First-principles data

- Cd6S2SeTe3 (No. 156), +2% [0001] uniaxial strain: Stillinger-Weber (force field) volume per atom 29.9 A^3/atom
- SnPt2SSe5 (No. 156): rev-vdW-DF2 volume per atom 22.0 A^3/atom
- Co6HfTaTiSi6 (No. 42), under 15 GPa: r²SCAN volume per atom 11.9 A^3/atom
- ZrNiGe (Pnma): GGA-PBEsol volume per atom 15.2 A^3/atom
- Zr3AlO (No. 63), +1% biaxial strain parallel to (001): r²SCAN volume per atom 17.5 A^3/atom
- MgZn5Se2Te4 (No. 156): HSE volume per atom 27.7 A^3/atom
- CsSc5S8 (No. 12): r²SCAN volume per atom 23.2 A^3/atom
- Au3In (No. 139): GGA-PBEsol volume per atom 17.9 A^3/atom [observed: Au3In (Pmmn): volume = 17.98 Å³/atom (diffraction)]